DFT results

compound, symmetry, case, experimental value, method, result
Sc3InO6, Pm, -, -, rev-vdW-DF2, mean electron mass 0.53 electron masses
WMoSSe3, P3m1, -, -, r²SCAN+D3(BJ), lattice constant a 3.267 Å; lattice constant c 12.85 Å; density 7.669 g/cm³; mean distance to the nearest neighbour 2.488 Å
ReMoS2Se2, P-6m2, "+1.5% biaxial strain in the (0001) plane, other dimensions held", -, r²SCAN+D3(BJ), "density of states within about 0.2 eV of the Fermi level 0.598 states/eV per atom; energy relative to the unstrained cell 4.702 meV/atom; mean in-plane stress, positive in tension 2.244 GPa"
Ba3Mn2O8, R-3m, "+1.5% uniaxial strain along [0001], other dimensions held", -, DFT (PBEsol), mean electron mass 1.68 electron masses
ZnGeCSe, I212121, +1.5% biaxial strain in the (100) plane, -, SevenNet-l3i5 (machine-learned potential), volume 17.8 Å³ per atom
beta-HgS, F-43m, -, volume 25.05 Å³/atom (diffraction), PBE+D3(BJ), volume 25.8 Å³ per atom
RuCo, P4/mmm, -, -, DFT (PBEsol), energy of formation 0.16 eV per atom
SnSTe, P-6m2, on the lattice of ReSTe, -, DFT-LDA, calculated band gap 0.00 eV